First-principles data

Formula; Symmetry; System; lab value; Functional; Remark; Cell volume per atom [Å³ per atom]
Nb2VN3; Immm; at 4.5 GPa; -; r2SCAN meta-GGA; doubtful; 10.1
PtVSi; #216; -; -; DFT (PBEsol); -; 15.9
Sc2Y3BN6; #156; -; -; DFT (PBE); -; 12.1
In2ScGaO6; R3; -1.6% uniaxial strain along [11-20]; -; PET-OMat-S (machine-learned potential); -; 12.0
Au2LuB2C; #139; -; -; PET-OMat-S (machine-learned potential); -; 13.7
Hf3ZrSe5Te3; Pm; -1.5% biaxial strain in the (001) plane; -; PET-MAD-S 1.6+D3(BJ) (machine-learned potential); -; 26.6
AlCu; #166; -; AlCu (C2/m): volume 14.03 Å³/atom (diffraction); DFT (PBE); -; 13.8
GaAlP2; R3m; R3m order with 50% unlike pairs; -; GFN1-xTB (tight binding); -; 21.9
GaCuSTe; #5; -; -; DFT (PBEsol); -; 22.5
Al2Ga2N3P; #25; -; -; PET-OMAD-S (machine-learned potential); -; 12.8
Nb; -; -; volume 18.07 Å³/atom (diffraction); DFT (PBE); -; 18.3
Ti2ZrCa3O9; #123; -; -; DFT (PBE); -; 12.7
ferroelectric NaNO2; -; ε_biax = -2.4% in the (100) plane; unstrained NaNO2 (Imm2): volume 13.83 Å³/atom (diffraction); PET-OMat-S (machine-learned potential); -; 13.6
ordered Zr0.5Hf0.5O2; #115; -; -; MACE-MPA-0 (machine-learned potential); -; 11.5
Co2Ni2As3P; Pmm2; at 20 GPa; -; DFT (PBEsol); -; 12.0
Ba3HfTi2O9; P4mm; -; -; DFT (PBE); -; 13.8
MoPbO5; #38; -; -; PET-OMAD-S (machine-learned potential); -; 15.2
zinc-blende AlP; F-43m; -0.8% biaxial strain in the (001) plane; -; PBEsol+D3(BJ); -; 19.8
WCd2C2; #44; -; -; PET-OMat-S (machine-learned potential); -; 19.1
GaAl2P3; #44; -; -; r2SCAN meta-GGA; -; 20.4
Li9Ge4; #194; -; Li9Ge4 (Cmcm): volume 16.61 Å³/atom (diffraction); PET-MAD-S 1.6 (machine-learned potential); -; 15.6
MnS2; #205; FM spin arrangement; -; DFT (PBEsol); -; 13.4
InHF; #216; -; -; DFT (PBE); -; 14.7
Ta2Se5; #65; under 1.5 GPa; -; SevenNet-l3i5 (machine-learned potential); -; 27.3